Computed values

At the DFT (r2SCAN) level, ScInN2 (Pmn21) (+2.4% uniaxial strain parallel to [001]) shows an a of 3.470 Å, a b-axis lattice constant of 6.869 Å, a cell parameter along the c axis of 5.052 Å, a theoretical density of 5.180 g cm⁻³, a nearest-neighbor distance averaged over all atoms of 2.116 Å and a shortest N–neighbor distance in the first coordination shell of 2.097 Å.
In the lab, unstrained AlN (P63mc) shows a density of 3.23 g/cm³ (298 K). In the lab, unstrained AlN (wurtzite, P63mc) shows a = 3.112 Å. According to DFT-PBEsol, wurtzite AlN ((0001) biaxial strain, ε = +1%) has an a of 3.145 Å, a cell parameter along the c axis of 4.953 Å, a theoretical density of 3.209 g cm⁻³, a nearest-neighbor distance averaged over all atoms of 1.903 Å, a shortest Al–neighbor distance in the first coordination shell of 1.903 Å and a d_max from Al to its first coordination shell of 1.907 Å.
According to DFT-PBEsol, Y2Ni2BiSb (R3m) has an a of 4.475 Å, a cell parameter along the c axis of 21.94 Å, a theoretical density of 8.196 g cm⁻³, a nearest-neighbor distance averaged over all atoms of 2.705 Å, a shortest Y–neighbor distance in the first coordination shell of 2.676 Å and a d_max from Y to its first coordination shell of 3.181 Å.
Experimentally, V3As (Pm-3n) has a = 4.75 Å (powder). At the DFT-PBEsol level, A15 V3As (Pm-3n) shows an a of 4.676 Å, a theoretical density of 7.398 g cm⁻³, a nearest-neighbor distance averaged over all atoms of 2.407 Å, a shortest As–neighbor distance in the first coordination shell of 2.614 Å and a d_max from As to its first coordination shell of 2.614 Å.
At the DFT-PBEsol level, La2Ru6SiGe3 (P-6m2) shows an a of 5.612 Å, a cell parameter along the c axis of 7.455 Å, a theoretical density of 9.229 g cm⁻³, a nearest-neighbor distance averaged over all atoms of 2.582 Å, a shortest La–neighbor distance in the first coordination shell of 3.240 Å and a d_max from La to its first coordination shell of 3.727 Å.
At the DFT-PBE level, ScInAl2N4 (I-4) ((001) biaxial strain, ε = +1%) shows an a of 4.773 Å, a cell parameter along the c axis of 9.021 Å, a theoretical density of 4.359 g cm⁻³, a nearest-neighbor distance averaged over all atoms of 1.977 Å, a shortest In–neighbor distance in the first coordination shell of 2.192 Å and a d_max from In to its first coordination shell of 2.192 Å.
According to DFT-PBEsol, CdZnAsI (R3m) (-3% biaxial strain in the (0001) plane) has an a of 4.297 Å, a cell parameter along the c axis of 21.85 Å, a theoretical density of 5.413 g cm⁻³, a nearest-neighbor distance averaged over all atoms of 2.495 Å, a shortest I–neighbor distance in the first coordination shell of 2.820 Å and a d_max from I to its first coordination shell of 2.820 Å.
According to PBE+D3(BJ), W3MoSe8 (Imm2) (-1% biaxial strain in the (001) plane) has an a of 3.248 Å, a b-axis lattice constant of 25.28 Å, a cell parameter along the c axis of 5.697 Å, a theoretical density of 9.081 g cm⁻³, a nearest-neighbor distance averaged over all atoms of 2.528 Å and a shortest Se–neighbor distance in the first coordination shell of 2.523 Å.
According to DFT-PBEsol, NaAgCl2 (P4/mmm) has an a of 3.893 Å, a cell parameter along the c axis of 5.489 Å, a theoretical density of 4.026 g cm⁻³ and a nearest-neighbor distance averaged over all atoms of 2.745 Å.
According to DFT-PBE, a 2D slab of MoReSe4 has an a of 3.251 Å, a b-axis lattice constant of 5.788 Å, a nearest-neighbor distance averaged over all atoms of 2.526 Å and a vertical height h between the lowest and highest atoms of 3.576 Å.
At the DFT (r2SCAN) level, Co3Ni2Si10 (I4/mmm) shows an a of 3.765 Å, a cell parameter along the c axis of 26.66 Å, a theoretical density of 5.052 g cm⁻³ and a nearest-neighbor distance averaged over all atoms of 2.295 Å.
At the DFT-PBEsol level, Sn2GeSi (P-4m2) (-1.5% biaxial strain in the (001) plane) shows an a of 4.220 Å, a cell parameter along the c axis of 6.124 Å, a theoretical density of 5.147 g cm⁻³, a nearest-neighbor distance averaged over all atoms of 2.599 Å, a shortest Si–neighbor distance in the first coordination shell of 2.591 Å and a d_max from Si to its first coordination shell of 2.591 Å.